Calculations on Ag4SbSn (No. 99) with SevenNet-l3i5 (machine-learned potential) yield an arithmetic mean of the Voigt and Reuss shear moduli of 8.66 GPa, an E_Hill of 24.92 GPa, an elastic stiffness c11 of 78.04 GPa, an elastic stiffness c12 of 62.31 GPa, an elastic stiffness c13 of 59.24 GPa and an elastic stiffness c33 of 94.41 GPa.
With optB88-vdW, we obtain for CdCl2 (No. 166) an arithmetic mean of the Voigt and Reuss shear moduli of 10.71 GPa, an E_Hill of 27.91 GPa, an elastic stiffness c11 of 54.05 GPa, an elastic stiffness c12 of 21.47 GPa and an elastic stiffness c13 of 13.14 GPa.
With rev-vdW-DF2, we obtain for BaI4V (No. 10) an arithmetic mean of the Voigt and Reuss shear moduli of 7.42 GPa, an E_Hill of 19.01 GPa, a highest spin moment of any atom of 2.618 μB and a Poisson's ratio (Hill) of 0.281.
With MACE-MPA-0 (machine-learned potential), we obtain for RuCo3Ag (R3m) an arithmetic mean of the Voigt and Reuss shear moduli of 83.21 GPa, an E_Hill of 216.1 GPa, an elastic stiffness c11 of 346.4 GPa, an elastic stiffness c12 of 138.1 GPa, an elastic stiffness c13 of 89.32 GPa and an elastic stiffness c33 of 296.4 GPa.
With rev-vdW-DF2, we obtain for PtS2Se2Ti (No. 164) an arithmetic mean of the Voigt and Reuss shear moduli of 25.75 GPa, an E_Hill of 64.51 GPa, an elastic stiffness c11 of 129.9 GPa, an elastic stiffness c12 of 40.08 GPa, an elastic stiffness c13 of 22.38 GPa and an elastic stiffness c33 of 38.18 GPa.
With rVV10, we obtain for C6Cl4F8N2O6 (No. 2) an arithmetic mean of the Voigt and Reuss shear moduli of 3.42 GPa, an E_Hill of 9.38 GPa and a Poisson's ratio (Hill) of 0.370.
With MACE-MPA-0 (machine-learned potential), we obtain for As2Ba2Mg2O (No. 139) an arithmetic mean of the Voigt and Reuss shear moduli of 25.87 GPa, an E_Hill of 62.06 GPa, an elastic stiffness c11 of 77.10 GPa, an elastic stiffness c12 of 33.62 GPa, an elastic stiffness c13 of 16.37 GPa and an elastic stiffness c33 of 42.85 GPa.
Calculations on AlYZn (No. 44) with PET-MAD-S 1.6 (machine-learned potential) yield an arithmetic mean of the Voigt and Reuss shear moduli of 52.74 GPa, an E_Hill of 125.8 GPa, a Poisson's ratio (Hill) of 0.193, a v_L (polycrystal) of 5.309 km s⁻¹, a transverse elastic wave velocity in the polycrystal of 3.276 km s⁻¹ and an elastic-constant Debye temperature T_D of 393.6 K.
With PET-OMat-S (machine-learned potential), we obtain for SeTi (No. 187) an arithmetic mean of the Voigt and Reuss shear moduli of 78.62 GPa, an E_Hill of 189.8 GPa, an elastic stiffness c11 of 176.4 GPa, an elastic stiffness c12 of 59.52 GPa, an elastic stiffness c13 of 68.38 GPa and an elastic stiffness c33 of 239.5 GPa.
With SevenNet-l3i5 (machine-learned potential), we obtain for IrAu7 (Fm-3m) an arithmetic mean of the Voigt and Reuss shear moduli of 19.70 GPa, an E_Hill of 56.85 GPa, an elastic stiffness c11 of 188.6 GPa, an elastic stiffness c12 of 155.5 GPa, an elastic stiffness c44 of 22.17 GPa and a Poisson's ratio (Hill) of 0.443.
Calculations on zinc-blende InSb with r2SCAN yield an arithmetic mean of the Voigt and Reuss shear moduli of 22.45 GPa, an E_Hill of 57.44 GPa, an elastic stiffness c11 of 63.41 GPa, an elastic stiffness c12 of 33.35 GPa, an elastic stiffness c44 of 29.39 GPa and a Poisson's ratio (Hill) of 0.279. Experiment gives it a shear modulus of 22.1 GPa (isotropic average of measured elastic constants), a Young's modulus of 61.9 GPa (zincblende, isotropic polycrystal average), a C11 of 67.2 GPa (ZnS type, single crystal, adiabatic), a C12 of 36.7 GPa (ZnS type, single crystal, adiabatic), a C44 of 31.32 GPa and a Poisson's ratio of 0.298 (isotropic average of measured elastic constants).
Calculations on Al2Ni5Zn (No. 65) with PET-OMat-S (machine-learned potential) yield an arithmetic mean of the Voigt and Reuss shear moduli of 81.73 GPa, an E_Hill of 211.3 GPa, a Poisson's ratio (Hill) of 0.293, a v_L (polycrystal) of 6.144 km s⁻¹, a transverse elastic wave velocity in the polycrystal of 3.325 km s⁻¹ and an elastic-constant Debye temperature T_D of 488.2 K.
With PBEsol, we obtain for Ir2NiPt (No. 63) an arithmetic mean of the Voigt and Reuss shear moduli of 141.6 GPa, an E_Hill of 370.2 GPa, a relative total energy (I-4m2 phase taken as zero) of 90.04 meV per atom, a Poisson's ratio (Hill) of 0.307, a v_L (polycrystal) of 5.091 km s⁻¹ and a transverse elastic wave velocity in the polycrystal of 2.686 km s⁻¹.
With SevenNet-l3i5 (machine-learned potential), we obtain for AsAuSe4 (No. 15) (remark: doubtful: it relaxed to a cell whose proportions differ from the given one's by over 8%) an arithmetic mean of the Voigt and Reuss shear moduli of 6.55 GPa, an E_Hill of 16.39 GPa, a Poisson's ratio (Hill) of 0.251, a v_L (polycrystal) of 1.827 km s⁻¹, a transverse elastic wave velocity in the polycrystal of 1.053 km s⁻¹ and an elastic-constant Debye temperature T_D of 115.3 K.
With PET-OMat-S (machine-learned potential), we obtain for TiRh6Al5 (Cmmm) an arithmetic mean of the Voigt and Reuss shear moduli of 59.37 GPa, an E_Hill of 161.2 GPa, a Poisson's ratio (Hill) of 0.357, a v_L (polycrystal) of 5.767 km s⁻¹, a transverse elastic wave velocity in the polycrystal of 2.719 km s⁻¹ and an elastic-constant Debye temperature T_D of 379.9 K.
Calculations on LuNaSe2 (No. 166) (cell parameters taken from NaGdSe2) with PBEsol yield an arithmetic mean of the Voigt and Reuss shear moduli of 24.42 GPa, an E_Hill of 58.85 GPa, an elastic stiffness c11 of 80.35 GPa, an elastic stiffness c12 of 16.05 GPa and an elastic stiffness c13 of 15.79 GPa.
With MACE-MPA-0 (machine-learned potential), we obtain for CoHfIrSc (No. 216) an arithmetic mean of the Voigt and Reuss shear moduli of 58.86 GPa, an E_Hill of 157.2 GPa, an elastic stiffness c11 of 226.5 GPa, an elastic stiffness c12 of 126.1 GPa, an elastic stiffness c44 of 65.45 GPa and a Poisson's ratio (Hill) of 0.336.
With SevenNet-0 (machine-learned potential), we obtain for AlGaOSc6 (No. 131) an arithmetic mean of the Voigt and Reuss shear moduli of 32.11 GPa, an E_Hill of 87.71 GPa, a highest Gamma-point phonon wavenumber of the calculated cell of 341.1 1/cm, a ΔE relative to the F-43m configuration of 0.013 meV per atom, a Poisson's ratio (Hill) of 0.366 and a v_L (polycrystal) of 6.311 km s⁻¹.
Calculations on Bi3La6PSe2 (No. 12) with MACE-MPA-0 (machine-learned potential) yield an arithmetic mean of the Voigt and Reuss shear moduli of 30.57 GPa, an E_Hill of 77.02 GPa, a Poisson's ratio (Hill) of 0.260, a v_L (polycrystal) of 3.645 km s⁻¹, a transverse elastic wave velocity in the polycrystal of 2.076 km s⁻¹ and an elastic-constant Debye temperature T_D of 216.0 K.
Calculations on C4NZr8 (No. 115) with SevenNet-l3i5 (machine-learned potential) yield an arithmetic mean of the Voigt and Reuss shear moduli of 84.64 GPa, an E_Hill of 217.2 GPa, an elastic stiffness c11 of 349.8 GPa, an elastic stiffness c12 of 90.02 GPa, an elastic stiffness c13 of 93.87 GPa and an elastic stiffness c33 of 257.9 GPa.
With PBEsol, we obtain for AlF6Tl (No. 148) an arithmetic mean of the Voigt and Reuss shear moduli of 27.99 GPa, an E_Hill of 64.79 GPa, an elastic stiffness c11 of 60.05 GPa, an elastic stiffness c12 of -3.81 GPa and an elastic stiffness c13 of 29.25 GPa.
Calculations on AsFe2I (No. 160) with MACE-MPA-0 (machine-learned potential) yield an arithmetic mean of the Voigt and Reuss shear moduli of 10.51 GPa, an E_Hill of 28.78 GPa, an elastic stiffness c11 of 59.46 GPa, an elastic stiffness c12 of 37.23 GPa, an elastic stiffness c13 of 14.88 GPa and an elastic stiffness c33 of 76.93 GPa.
Calculations on ordered MgS0.25Se0.25Te0.5 (No. 115) with SevenNet-l3i5 (machine-learned potential) yield an arithmetic mean of the Voigt and Reuss shear moduli of 15.38 GPa, an E_Hill of 40.61 GPa, an elastic stiffness c11 of 65.20 GPa, an elastic stiffness c12 of 20.90 GPa, an elastic stiffness c13 of 30.92 GPa and an elastic stiffness c33 of 44.57 GPa.
Calculations on Ni4AuAgIn6 (P2/m) with PET-OMat-S (machine-learned potential) yield an arithmetic mean of the Voigt and Reuss shear moduli of 34.62 GPa, an E_Hill of 92.08 GPa, a Poisson's ratio (Hill) of 0.330, a v_L (polycrystal) of 3.950 km s⁻¹, a transverse elastic wave velocity in the polycrystal of 1.990 km s⁻¹ and an elastic-constant Debye temperature T_D of 247.0 K.